FeSi-type PdGa: theory against experiment

Lattice constant a. Experiment gives 4.88 Å (FeSi type (B20)), 4.897 Å (295 K, Guinier powder X-ray diffraction), 4.897 Å (295 K, diffraction) and 4.89 Å (FeSi type). Calculations give 4.834 Å with DFT (LDA), 4.893 Å with PBE+D3, 4.881 Å with MS2, 4.884 Å with r2SCAN+rVV10, 4.877 Å with revTPSS, 5.007 Å with rVV10, 4.911 Å with DFT-HSE06, 4.91 Å with PBE0, 4.904 Å with DFT-r2SCAN, 4.968 Å with optB88-vdW, 4.876 Å with r2SCAN+D3, 4.88 Å with DFT-PBEsol, 4.882 Å with SCAN and 4.961 Å with DFT-PBE.

Formation energy. Measurements give -143 kJ/mol, or -0.742 eV per atom (formation enthalpy, give or take 0.024, by high-temperature direct synthesis calorimetry). Calculations give -0.656 eV/atom with PET-OMat (a learned potential that was trained on PBE), at its own relaxed structure and not DFT's, -0.822 eV/atom with r2SCAN0, -0.687 eV/atom with PBE+D3, -0.656 eV/atom with DFT-r2SCAN, -0.674 eV/atom with B3LYP, -0.44 eV/atom with vdW-DF2, -0.639 eV/atom with vdW-DF3-opt2, -0.806 eV/atom with DFT-HSE06, -0.647 eV/atom with optB86b-vdW, -0.628 eV/atom with RPBE, -0.606 eV/atom with BEEF-vdW, -0.703 eV/atom with DFT (LDA), -0.831 eV/atom with PBE0 and -0.674 eV/atom with MACE-MPA-0 (a learned potential that was trained on PBE), at its own relaxed structure and not DFT's.

Volume. In the lab it is 14.68 Å³/atom (295 K, diffraction). Calculations give 14.81 Å³/atom with DFT-HSE06, 14.7 Å³/atom with PET-MAD (a learned potential that was trained on r2SCAN), at its own relaxed structure and not DFT's, 15.81 Å³/atom with B3LYP, 14.77 Å³/atom with PET-OMATPES (a learned potential that was trained on r2SCAN), at its own relaxed structure and not DFT's, 14.56 Å³/atom with TM, 14.63 Å³/atom with r2SCANh, 14.92 Å³/atom with optB86b-vdW, 14.8 Å³/atom with PBE0, 15.68 Å³/atom with BEEF-vdW, 15.26 Å³/atom with DFT-PBE, 15.26 Å³/atom with PET-OMat-S (machine-learned potential), 14.53 Å³/atom with DFT-PBEsol, 14.55 Å³/atom with r2SCAN+rVV10 and 14.12 Å³/atom with DFT (LDA).